cubic HfO2(111)/tetragonal ZrO2(101) heterostructure by r2SCAN+rVV10 with HSE06 band edges → valence offset (film less substrate) 0.695 eV, conduction offset (film less substrate) 0.435 eV
L12 VIr3(110)/A15 Cr3Si(110) junction by r2SCAN+rVV10 → work of separation 7.07 J/m², shortest distance across 2.41 Å, contact potential 0.718 eV
rhombohedral Bi4Te3(10-11)/cubic CaS(100) junction by r2SCAN+rVV10 → work of separation 0.335 J/m², shortest distance across 3.10 Å, interface dipole 1.07 eV
Pm-3m VRh3(100) on Fm-3m CaS(100) by r2SCAN+rVV10 → shortest distance across 2.50 Å, interface dipole 2.73 eV
La3Pb (space group Pm-3m) by r²SCAN → bulk modulus 40 GPa
spinel ZnAl2S4(111)/cubic HfO2(111) junction, fit 2 by r2SCAN+rVV10 → work of separation 1.55 J/m², shortest distance across 1.84 Å, interface dipole 0.0464 eV
AuBe5-type ZrNi5 (space group F-43m) by r²SCAN → formation energy -0.30 eV/atom; vs experiment: formation enthalpy = -210 kJ/mol
P63/mmc GaSe(0001) on I-42d CuInS2(101) by r2SCAN+rVV10 with HSE06 band edges → valence offset (film less substrate) 0.366 eV, conduction offset (film less substrate) 0.971 eV
P42/mnm RuO2(101) on R-3m LiRhO2(0001) by r2SCAN+rVV10 (remark: this method failed a lab check: work of separation) → work of separation 1.10 J/m²
Cu on CdZnTe2(110) by r²SCAN → interface energy 0.972 J/m²
cubic BaSe(100)/rhombohedral RbSmO2(10-14) heterostructure by r2SCAN+rVV10 with HSE06 band edges (remark: 4f levels left out) → valence offset (film less substrate) 0.739 eV, conduction offset (film less substrate) -1.48 eV
fluorite CaF2(111)/orthorhombic MgTi2O5(001) heterostructure by r2SCAN+rVV10 with HSE06 band edges → valence offset (film less substrate) -3.24 eV, conduction offset (film less substrate) 1.80 eV
orthorhombic Si2N2O(100) covered by tetragonal MnAl(201) by r2SCAN+rVV10 with HSE06 band edges (remark: this method failed a lab check: a barrier's change between two metals on one substrate) → electron barrier 3.35 eV, hole barrier 3.30 eV
R-3m PdCoO2(01-15) on Fm-3m Pd(111) by r2SCAN+rVV10 → work of separation 2.59 J/m², shortest distance across 2.26 Å, contact potential -1.06 eV
B2 TiTc(110)/orthorhombic Gd3NbO7(100) junction by r2SCAN+rVV10 (remark: this method failed a lab check: work of separation) → work of separation 1.65 J/m²
cubic ZnGa2O4(100)/SnSe(010) (Cmcm) heterostructure by r2SCAN+rVV10 with HSE06 band edges → valence offset (film less substrate) -3.57 eV, conduction offset (film less substrate) 0.355 eV
cubic LuMg(110)/orthorhombic perovskite NaMgF3(010) junction by r2SCAN+rVV10 → shortest distance across 2.18 Å, interface dipole 1.75 eV
monoclinic TaSb2(20-1)/stannite Cu2CdSnTe4(101) junction by r2SCAN+rVV10 → shortest distance across 2.85 Å, interface dipole 0.191 eV
tetragonal BaWO4(001) covered by rhombohedral Ni3S2(10-11) by r2SCAN+rVV10 with HSE06 band edges (remark: this method failed a lab check: a barrier's change between two metals on one substrate) → electron barrier 2.09 eV, hole barrier 4.13 eV
Zr3Tc on amorphous HfO2 by r²SCAN (remark: a learned potential made the glass) → work function of the parted electrode 3.45 eV, unrelaxed work of separation 3.52 J/m²
hexagonal Re(0001)/GaSe(0001) (P63/mmc) junction by r2SCAN+rVV10 → shortest distance across 2.61 Å, interface dipole 0.640 eV
Fd-3m LaRh2(111) on Fm-3m Cu(111), fit 2 by r2SCAN+rVV10 → work of separation 2.57 J/m², shortest distance across 2.47 Å, contact potential -1.87 eV
body-centered tetragonal In(001)/cubic AlP(110) junction by r2SCAN+rVV10 (remark: this method failed a lab check: work of separation) → work of separation 0.856 J/m²
Pnma Sr3GeO(100) on P42/nmc HfO2(100), fit 2 by r2SCAN+rVV10 → work of separation 1.19 J/m², shortest distance across 2.43 Å, interface dipole -0.417 eV